Within M11, AlPS4 (I-4) (-1% (001) biaxial strain) is found to have a calculated smallest direct gap of 8.621 eV.
Within HSE, InAlBAs3 (Pmn21) (fixed InAlBP3 cell) is found to have a calculated smallest direct gap of 0.734 eV.
Within HSE, GeBiF5 (C2/c) is found to have a calculated smallest direct gap of 4.049 eV.
AlVO4 (Cmcm) was studied in r2SCAN0, where its calculated smallest direct gap equals 5.729 eV.
Within revPBE0, ordered CdS0.6Te0.4 (I-4m2) (-0.75% uniaxial deformation along [001]) is found to have a calculated smallest direct gap of 2.109 eV.
ordered Ga0.75Al0.25P0.5As0.5 (Pmm2) (at 1.5 gigapascals) was studied in DD-r2SCANH, where its calculated smallest direct gap equals 2.264 eV.
Within HSE12, HfTiN2O (I4mm) is found to have a calculated smallest direct gap of 2.926 eV.
Within r²SCAN, Ba3Mg3Sb2AsH3 (R3) is found to have a calculated smallest direct gap of 2.491 eV.
ordered Ga0.5Al0.5Te0.125Se0.875 (P3m1) (+2% uniaxial deformation along [11-20]) was studied in DD-RSH-CAM+SOC, where its calculated smallest direct gap equals 1.826 eV.
ZnAl2SnN4 (I-4) was studied in TM, where its calculated smallest direct gap equals 1.810 eV.
trigonal Se (P3121) was studied in HSE06+D3(BJ), where its calculated smallest direct gap equals 1.808 eV. As measured, Se (P3121) has a smallest direct gap of 1.95 eV (at an unstated temperature).
Within HSE, Ba4SbBiO (I4mm) is found to have a calculated smallest direct gap of 1.173 eV and a mh* (harmonic average over directions) of 0.274 mₑ.
Within r2SCAN0, ordered AlAs0.75Sb0.25 (P-4m2) is found to have a calculated smallest direct gap of 2.495 eV.
Tl2AgIrCl6 (P-3m1) (fixed Cs2AgIrCl6 cell) was studied in HSE, where its calculated smallest direct gap equals 3.558 eV.
Within GGA-PBEsol, CsRbSe (F-43m) (fixed CsRbTe cell) is found to have a calculated smallest direct gap of 1.808 eV.
ordered Ga0.4Al0.6P (I-4m2) was studied in r²SCAN, where its calculated smallest direct gap equals 1.958 eV.
Within GGA-PBEsol, ordered In0.125Al0.875As0.625Sb0.375 (R3m) is found to have a calculated smallest direct gap of 0.468 eV.
ordered CdS0.2Se0.2Te0.6 (R3m) was studied in r²SCAN, where its calculated smallest direct gap equals 0.592 eV.
Within r²SCAN, ordered Zn0.25Cd0.25Hg0.5Se0.25Te0.75 (Pmm2) is found to have a calculated smallest direct gap of 0.170 eV.
Within HSE, CdInGaSe2Te2 (C2) (+2.4% uniaxial deformation along [001]) is found to have a calculated smallest direct gap of 1.750 eV.
Within AM05, Ti2N2S (I4/mmm) (remark: doubtful: the gap is so narrow that the bands may be crossed or inverted) is found to have a calculated smallest direct gap of 0.131 eV.
GeAsSe (Pnna) (+1.5% uniaxial deformation along [010]) was studied in HSE06+D3(BJ), where its calculated smallest direct gap equals 2.454 eV.
Within M05, BaBi2S4 (R-3m) is found to have a calculated smallest direct gap of 2.769 eV.
CaGa2TiO6 (R3) was studied in HSE, where its calculated smallest direct gap equals 5.024 eV.